1. Ca₃FeNb₂O₉ in P-3m1, No. 164: AM05 (remark: doubtful: it includes the strain energy of another functional's geometry) ΔHf -2.64 eV/atom
2. NbCu₂ in Immm, No. 71: PET-OMat-S (machine-learned potential) (remark: doubtful: it relaxed to a cell whose proportions differ from the given one's by over 8%) ΔHf 0.12 eV/atom
3. Y₄CoCuPd in P2/m, No. 10: SevenNet-l3i5 (machine-learned potential) ΔHf -0.35 eV/atom
4. ZrMn₆GaGe₅ in P-6m2, No. 187: vdW-DF-cx (remark: doubtful: it includes the strain energy of another functional's geometry) ΔHf -0.35 eV/atom
5. GeS2 in P3121: r2SCAN+D3(BJ) ΔHf -0.38 eV/atom [observed: GeS2 (phase not stated): formation enthalpy -125.4 kJ/mol (298 K)]
6. ordered SbGaS₀.₅Te₂.₅ in Cm, No. 8: DFT (r2SCAN) ΔHf -0.18 eV/atom
7. Pd₂Te in P6₃/mmc, No. 194: SevenNet-l3i5 (machine-learned potential) ΔHf -0.22 eV/atom
8. PtIr₃Al₄ in Im-3m, No. 229: hybrid DFT (HSE06) ΔHf -1.09 eV/atom
9. Zn₄Pb₃Se₃Te₄ in R3m, No. 160: vdW-DF2 (remark: doubtful: it includes the strain energy of another functional's geometry) ΔHf -0.40 eV/atom
10. MnAlSi in P4/nmm, No. 129: PET-OMat-S (machine-learned potential) ΔHf -0.34 eV/atom
11. Ba₂SrCu₃As₃ in R32, No. 155, R32 order with 58% unlike pairs: TM (remark: doubtful: it includes the strain energy of another functional's geometry) ΔHf -0.75 eV/atom
12. zirconium(IV) sulfide in R-3m, No. 166: rev-vdW-DF2 ΔHf -1.71 eV/atom [observed: ZrS2 (P-3m1): formation enthalpy -576.9 kJ/mol (at 298 K)]
13. C₇H₃F₂P in P2₁/m, No. 11: HSE06+D3(BJ) (remark: doubtful: the cell isn't fully relaxed) ΔHf -0.11 eV/atom
14. NiMn₂S₄ in C2/m, No. 12: DFT (r2SCAN) (remark: not the ground state; doubtful: it includes the strain energy of another functional's geometry) ΔHf -0.56 eV/atom
15. Co₄CP in Fddd, No. 70: PET-OMat-S (machine-learned potential) ΔHf -0.14 eV/atom
16. BaCu₂GaS₄ in I-42m, No. 121: SevenNet-0 (machine-learned potential) ΔHf -0.84 eV/atom
17. A15 Cr₃Os: GAM ΔHf 0.21 eV/atom
18. PbPo in F-43m: r2SCAN+SOC ΔHf -0.07 eV/atom
19. Sc₂Ir₃PdSi₄ in P-4m2, No. 115: vdW-DF3-opt2 ΔHf -0.89 eV/atom
20. AuGa₂PSe₂ in I-4m2, No. 119: MS2 (remark: doubtful: it includes the strain energy of another functional's geometry) ΔHf -0.28 eV/atom
21. ordered CuBa₀.₅Sr₀.₂₅Ca₀.₂₅Bi in C2/m, No. 12: DFT (PBEsol) ΔHf -0.53 eV/atom
22. HfTaSnTe6 in P3m1: r2SCAN+D3(BJ) ΔHf -0.47 eV/atom
23. ZrTaNi2Au2Al2 in P3m1: PET-OMat-S (machine-learned potential) ΔHf -0.45 eV/atom
24. Cd3Be2Se4Te in R3m: hybrid DFT (HSE06) ΔHf -0.61 eV/atom
25. TePCl in P3m1, No. 156: rev-vdW-DF2 ΔHf -0.24 eV/atom
26. In₆MoO₁₂ in R-3, No. 148: DFT-LDA (remark: doubtful: it includes the strain energy of another functional's geometry) ΔHf -1.96 eV/atom
27. CaCoSb₂ in P4/nmm, No. 129: MACE-MPA-0 (machine-learned potential) ΔHf -0.44 eV/atom
28. FeMnNi₃ in Imm2, No. 44: DFT (PBEsol) ΔHf 0.00 eV/atom
29. In4AlP3Sb2 in Imm2: hybrid DFT (HSE06) ΔHf -0.28 eV/atom
30. ZnGaSnSb3 in Imm2: DFT (r2SCAN) ΔHf -0.12 eV/atom
31. Rb₃MnO₄ in I-42m, No. 121: TPSS (remark: doubtful: it includes the strain energy of another functional's geometry) ΔHf -1.62 eV/atom
32. YRu in P6₃/mmc, No. 194: WC ΔHf -0.21 eV/atom